Simulation summary

Crystal; Space group; System; Theory; Remark; E_vac − E_CBM [eV]; measured
SnSiO4; No. 82; (100) surface plane, 10.5 Å slab; HSEsol; -; 5.00; -
θ-Al2O3; C2/m; (100) surface, 5.7 Å film; revPBE+D3(BJ); -; 2.60; Al2O3 (amorphous): electron affinity = 3 eV
WSeTe; No. 186; ultrathin sheet, 2-layer stack; DFT (LDA); doubtful; 3.42; -
hafnium selenide HfSe2; -; ultrathin sheet; DFT-PBEsol; -; 5.03; -
GeBi2Te4; No. 160; ultrathin sheet, layer count 1; rVV10; doubtful; 4.47; -
zirconium selenide ZrSe2; -; ultrathin sheet; DFT-PBEsol; -; 5.20; -
As4S3Se3; No. 8; ultrathin sheet, 3-layer stack; r²SCAN+rVV10; doubtful; 4.25; -
antifluorite K2PtCl6; Fm-3m; (111) surface, 11.5 Å film; HSE06@PBE; -; 4.48; -
tin zinc telluride SnZnTe2; No. 160; ultrathin sheet, 2-layer stack; DFT (LDA); doubtful; 5.59; -
SrCaPBr; No. 123; (110) surface plane, 9.2 Å slab; DFT-PBEsol; -; 2.80; -
CuI; P3m1; sheet, 3 layers; PBE+D3(BJ); -; 3.00; CuI (F-43m): electron affinity = 2.1 eV
indium selenide InSe; No. 160; ultrathin sheet, 3-layer stack; PBE+D3(BJ); -; 4.66; InSe (layered, R3m): electron affinity = 4.45 eV (few layers)